Computed values

Formula  Space group  System  Functional  Remark  Result  measured
Y166  No. 191  -  DFT-PBEsol  -  average DOS within approximately ±0.4 eV of the Fermi level 0.594 states/eV per atom; spin polarization ratio near the Fermi energy -14.89 %; maximum site-projected spin moment 2.266 μB  ordered moment = 2.15 μB (powder, for Mn, 2 K, neutron diffraction)
Al3NPAs  No. 156  -  LAK  doubtful: it includes the strain energy of another functional's geometry  formation energy per atom -0.58 eV atom⁻¹  -
Cd2SSe  P3m1  (11-20) surface, 8.6 Å film  PET-MAD-S 1.6 (machine-learned potential)  -  surface formation energy 0.35 J/m²  -
GeSb2SeTe3  No. 160  two-dimensional structure, 1 layer  PET-OMat-S (machine-learned potential)  doubtful: it includes the strain energy of another functional's geometry  formation energy per atom -0.11 eV atom⁻¹  -